Simulation summary

Experiment gives BaFeO3 (R3m) a volume of 13.08 Å³/atom (293 K, diffraction). DFT (PBEsol) gives cubic perovskite BaFeO3 a volume per atom of 11.7 Å3/atom.